* NbRh2Hg (I4/mmm): HSE12 (remark: without LO-TO splitting) highest zone-center phonon frequency 196 cm-1
* Ba2YAsO6 (Fm-3m): PET-OMat-S (machine-learned potential) (remark: without LO-TO splitting) highest zone-center phonon frequency 693 cm-1
* Rb4SSe (P4/mmm), +0.5% biaxial strain in the (001) plane: r²SCAN (remark: without LO-TO splitting) highest zone-center phonon frequency 157 cm-1
* La3Al (Pm-3m): PET-OMAD-S (machine-learned potential) (remark: without LO-TO splitting) highest zone-center phonon frequency 154 cm-1
* tetragonal ScZrSi<sub>2</sub>Sb<sub>2</sub> (P4mm): PET-MAD-S 1.6 (machine-learned potential) (remark: without LO-TO splitting) highest zone-center phonon frequency 294 cm-1
* orthorhombic LaIBr<sub>2</sub> (Cmc2<sub>1</sub>): CHGNet 0.3.0+D3(BJ) (machine-learned potential) (remark: doubtful: it relaxed to a cell whose proportions differ from the given one's by over 8%; without LO-TO splitting) highest zone-center phonon frequency 118 cm-1
* rhombohedral Sr<sub>2</sub>RuGa (R3m), biaxially strained by -1.5% in the (0001) plane: PET-MAD-S 1.6 (machine-learned potential) (remark: without LO-TO splitting) highest zone-center phonon frequency 255 cm-1
* tetragonal ScAuAg (I4mm), +2% [110] uniaxial strain, lateral dimensions fixed: PET-MAD-S 1.6 (machine-learned potential) (remark: without LO-TO splitting) highest zone-center phonon frequency 213 cm-1
* tetragonal Ti<sub>3</sub>Pt<sub>3</sub>Ge<sub>2</sub>C (I-4m2): r²SCAN (remark: without LO-TO splitting) highest zone-center phonon frequency 332 cm-1
* trigonal KCdSbCl<sub>6</sub> (P312), -3% (0001) biaxial strain, out-of-plane dimension fixed: SevenNet-0+D3(BJ) (machine-learned potential) (remark: without LO-TO splitting) highest zone-center phonon frequency 260 cm-1
* triclinic Lu<sub>5</sub>ScWO<sub>12</sub> (P1), in the YLu<sub>5</sub>WO<sub>12</sub> lattice: r²SCAN (remark: without LO-TO splitting) highest zone-center phonon frequency 794 cm-1
* BaCrF6 (R-3m): r²SCAN (remark: without LO-TO splitting) highest zone-center phonon frequency 618 cm-1
* MgHg2Se3 (P63mc): r²SCAN (remark: without LO-TO splitting) highest zone-center phonon frequency 301 cm-1
* MoSi2-type Au<sub>2</sub>Al, +1% (001) biaxial strain, out-of-plane dimension fixed: HSE12 (remark: without LO-TO splitting) highest zone-center phonon frequency 180 cm-1
* monoclinic Ti<sub>2</sub>HgCl<sub>4</sub> (C2/m), P = 1 GPa: PET-OMAD-S+D3(BJ) (machine-learned potential) (remark: without LO-TO splitting) highest zone-center phonon frequency 395 cm-1
* zincblende SiGe: PBEsol (remark: without LO-TO splitting) highest zone-center phonon frequency 407 cm-1; vs measured: Si0.5Ge0.5 (diamond-type random alloy, Fd-3m): highest zone-centre phonon 490 cm⁻¹ (film, 300 K, Raman scattering)
* ScAg3As2O8 (C2/m), at 8 GPa: SevenNet-0 (machine-learned potential) (remark: without LO-TO splitting) highest zone-center phonon frequency 841 cm-1
* ZnCd5Te6 (R3): PBEsol (remark: without LO-TO splitting) highest zone-center phonon frequency 167 cm-1
* orthorhombic ZnHgS<sub>2</sub> (Pmn2<sub>1</sub>), biaxially strained by -1.5% in the (001) plane: HSE06 (remark: without LO-TO splitting) highest zone-center phonon frequency 334 cm-1
* Mg2YN (R-3m): PBEsol (remark: without LO-TO splitting) highest zone-center phonon frequency 450 cm-1
* NiAs-type AlP (P63/mmc): r²SCAN (remark: without LO-TO splitting) highest zone-center phonon frequency 456 cm-1
* orthorhombic Ca<sub>2</sub>Co<sub>2</sub>BSi (Immm), biaxially strained by -2% in the (100) plane: PET-OMAD-S (machine-learned potential) (remark: without LO-TO splitting) highest zone-center phonon frequency 849 cm-1
* Zr2S3Te (P3m1), +1% biaxial strain in the (0001) plane: rVV10 (remark: without LO-TO splitting) highest zone-center phonon frequency 307 cm-1
* tetragonal TiSnO<sub>4</sub> (I4<sub>1</sub>/amd), in the HfSnO<sub>4</sub> lattice: r²SCAN (remark: doubtful: two programs disagree under PBEsol; without LO-TO splitting) highest zone-center phonon frequency 826 cm-1